First-principles data

With GGA-PBE, we obtain for CuIn2Se3Br in P1 a volume of 29.4 Å³ per atom.
Calculations on yttrium orthoferrite in Pm-3m with SevenNet-0 (machine-learned potential) yield a volume of 11.7 Å³ per atom. As measured, YFeO3 (Pnma) has a volume of 11.19 Å³/atom (diffraction).
With MACE-MPA-0 (machine-learned potential), we obtain for Fe2Pt3Ni3 in P4mm a volume of 13.2 Å³ per atom.
With MACE-MPA-0 (machine-learned potential), we obtain for Ta2SbAsO10 in Pm (at 10 GPa) a volume of 13.0 Å³ per atom.